DFT results

In the lab, C4Cl6Ge2O4Ru (P21/c) at ambient pressure shows a volume of 22.58 Å³/atom (diffraction). r2SCAN+D3(BJ) predicts that C4Cl6Ge2O4Ru [P21/c] (at 1 GPa) has an atomic volume of 20.0 Å^3/atom. PET-OMat-S (machine-learned potential) predicts that La4Y2C3Se3 [C2/m] has an atomic volume of 23.3 Å^3/atom. DFT (PBEsol) gives ZrV2C2 [Immm] an atomic volume of 12.1 Å^3/atom. SOGGA11 predicts that Cd3Hg2S3Te2 [I-4m2] (+2.4% uniaxial strain along [001]) has an atomic volume of 32.4 Å^3/atom.